compound; symmetry; case; measured; theory; remark; result
MgCdZn₄O₆; P3m1; neutral vacant zinc site (site 3 of 4), 36-atom cell, from the pure elements; -; DFT (LDA); -; defect formation enthalpy ΔH_f 5.77 eV
rutile tungsten dioxide; -; substitutional nitrogen impurity at the oxygen site, 12.5% N; -; DFT-PBE; -; density of states within about 0.4 eV of the Fermi energy 0.343 states/eV per atom
Ga₆P₃SbAs₂; C2; -; -; DFT-PBE; -; calculated bandgap energy 0.50 eV
gallium(II) sulfide; R3m; sheet, 1 layer; -; PBE+D3; -; cleavage energy E_cl 0.34 J m-2
W₇Mo; C2/m; -; -; DFT-PBEsol; -; density of states within about 0.4 eV of the Fermi energy 0.501 states/eV per atom
Mg5Zn2O7; P-1; neutral H interstitial, 28-atom cell, from the pure elements; -; SCAN; doubtful: it includes the strain energy of another functional's geometry; defect formation enthalpy ΔH_f 3.19 eV
Mg₄Zn₃CdTe₈; R3m; -; -; DFT-PBEsol; -; conduction-band effective mass 0.11 mₑ
MoSeTe; R3m; sheet, 4 layers; -; PET-OMAD-S+D3(BJ) (machine-learned potential); -; cleavage energy E_cl 1.04 J m-2
HInO₂; Pmn2₁; (100) surface, 4.9 Å film; HInO2 (Pmn21): optical gap = 3.7 eV (at an unstated temperature, by diffuse reflectance, on a powder); PBE0@PBE; -; calculated bandgap energy 4.00 eV
CdSiNSb; P3m1; (11-20) surface, 3.9 Å film; -; DFT-PBEsol; -; electron affinity (EA) 3.31 eV
Nb2W3; C2/m; -; -; DFT-PBEsol; -; V/N 16.3 Å3/atom
NiTeSe; P3m1; -; -; r2SCAN+rVV10; -; density of states within about 0.4 eV of the Fermi energy 0.451 states/eV per atom
NiAgIn₃; P3m1; -; -; r2SCAN+rVV10; -; density of states within about 0.2 eV of the Fermi energy 0.257 states/eV per atom
LuRuB₄; Pbam; substitutional carbon impurity at the boron site (site 1 of 4), 3.12% C; -; r2SCAN+D3(BJ)-ATM; -; density of states within about 0.4 eV of the Fermi energy 0.194 states/eV per atom
In₂PAs; R-3m; (11-20) surface, 9.8 Å film; -; DFT-PBE; -; density of states within about 0.2 eV of the Fermi energy 0.547 states/eV per atom
Fe₅ZnO₈; F-43m; neutral vacant iron site (4-fold site), 28-atom cell; -; DFT-PBEsol; -; "average nearest-neighbor outward relaxation at the defect site 0.305 Å; max. displacement of host atoms 0.321 Å"